Q: What does HSEsol give for LiCaBr<sub>3</sub>Cl<sub>2</sub> (Ima2, No. 46)?
A: The calculated band gap E<sub>g</sub> is 2.77 eV.

Q: What does HSE06 give for Cd2SeS (I-42d)?
A: The calculated band gap E<sub>g</sub> is 1.75 eV.

Task: estimate the HSE06 result for ordered CdTe<sub>0.75</sub>S<sub>0.25</sub> (P3m1, No. 156).
Answer: calculated band gap E<sub>g</sub> 1.10 eV

Task: estimate the HSE06 result for MoRuIrB<sub>6</sub> (Ama2, No. 40).
Answer: calculated band gap E<sub>g</sub> 0.00 eV

Q: What does r2SCAN give for Ba4SrCo2N4 (P21/c)?
A: The calculated band gap E<sub>g</sub> is 0.27 eV.

Q: What does HSE06 give for Ti2Ni2InSb (I-42d)?
A: The calculated band gap E<sub>g</sub> is 0.60 eV.

Task: estimate the HSE06 result for CsNa<sub>3</sub>Ga<sub>4</sub>Sb<sub>16</sub> (Pm, No. 6).
Answer: calculated band gap E<sub>g</sub> 0.68 eV

Task: estimate the DD-r²SCANH with spin-orbit coupling result for LuHO (Pnma, No. 62).
Answer: calculated band gap E<sub>g</sub> 4.66 eV

Q: What does HSE06 give for wurtzite GaAs (P63mc)?
A: The calculated band gap E<sub>g</sub> is 1.33 eV.
As measured, GaAs (cubic, F-43m) has a band gap of 1.42 eV (direct).

Task: estimate the evGW0 result for Sr<sub>2</sub>OCl<sub>2</sub> (Ibam, No. 72).
Answer: calculated band gap E<sub>g</sub> 6.11 eV

Task: estimate the HSE06+D3 result for MgAs2Cl2 (R-3m).
Answer: calculated band gap E<sub>g</sub> 2.41 eV

Q: What does r²SCAN+rVV10 give for NiSc<sub>2</sub>RuTe<sub>2</sub> (I-42d, No. 122)?
A: The calculated band gap E<sub>g</sub> is 0.47 eV.

Q: What does HSE06 give for Be5Te4Se (Imm2)?
A: The calculated band gap E<sub>g</sub> is 2.55 eV.

Q: What does G0W0 with spin-orbit coupling give for TiPdPb (P-4m2, No. 115)?
A: The calculated band gap E<sub>g</sub> is 0.27 eV.

Task: estimate the HSE06 result for Li<sub>2</sub>MgSiO<sub>4</sub> (I-4, No. 82).
Answer: calculated band gap E<sub>g</sub> 6.82 eV

Q: What does r2SCAN give for CaTc2Ge2 (C2/m) (no spin)?
A: The calculated band gap E<sub>g</sub> is 0.00 eV.

Q: What does r2SCAN give for SiO<sub>2</sub> (P4<sub>2</sub>/nmc, No. 137)?
A: The calculated band gap E<sub>g</sub> is 5.62 eV.
When SiO2 (quartz, P3121) is measured, the band gap is 9.0 eV (approximate).

Q: What does HSE06 give for Ba3Hf4Ta4O21 (P3c1)?
A: The calculated band gap E<sub>g</sub> is 4.78 eV.

Q: What does HSE06 give for (PH4)Cl·3HF (R3)?
A: The calculated band gap E<sub>g</sub> is 6.87 eV.

Task: estimate the HSE06 result for LuBeScHfO<sub>6</sub> (P2<sub>1</sub>, No. 4).
Answer: calculated band gap E<sub>g</sub> 5.84 eV

Q: What does r2SCAN give for Ba2PbTiO6 (P4mm)?
A: The calculated band gap E<sub>g</sub> is 1.44 eV.

Q: What does HSE06 give for monoclinic LaVO<sub>4</sub>?
A: The calculated band gap E<sub>g</sub> is 5.15 eV.
When LaVO4 (P21/c) is measured, the band gap is 3.5 eV (monoclinic monazite, powder).

Q: What does r²SCAN0 give for Y2AlTe2I5 (C2/m)?
A: The calculated band gap E<sub>g</sub> is 3.81 eV.

Q: What does HSE06 give for Mn<sub>3</sub>Ta<sub>2</sub>O<sub>8</sub> (I4<sub>1</sub>/a, No. 88)?
A: The calculated band gap E<sub>g</sub> is 3.71 eV.

Task: estimate the r2SCAN result for FeGa (P4/mmm).
Answer: calculated band gap E<sub>g</sub> 0.00 eV

Q: What does HSE06 give for RaTaNbSe<sub>4</sub> (Pbcm, No. 57)?
A: The calculated band gap E<sub>g</sub> is 0.82 eV.

Task: estimate the HSE06 result for α-NaAlO<sub>2</sub>.
Answer: calculated band gap E<sub>g</sub> 6.86 eV

Q: What does r²SCANh give for Ni<sub>7</sub>O<sub>8</sub> (Fm-3m, No. 225)?
A: The calculated band gap E<sub>g</sub> is 2.06 eV.

Task: estimate the HSE06 result for TlBiSe2 (R-3m).
Answer: calculated band gap E<sub>g</sub> 0.45 eV

Q: What does r²SCAN+rVV10 give for InGa<sub>2</sub>Se<sub>4</sub> (Cc, No. 9)?
A: The calculated band gap E<sub>g</sub> is 1.94 eV.

Task: estimate the DD-r²SCANH result for AlF3 (Cmcm).
Answer: calculated band gap E<sub>g</sub> 15.07 eV
In the lab, AlF3 (R-3c) shows a band gap of 11.0 eV (approximate value).

Task: estimate the HSE06 result for KYHf<sub>3</sub>CN<sub>4</sub> (R3m, No. 160).
Answer: calculated band gap E<sub>g</sub> 0.84 eV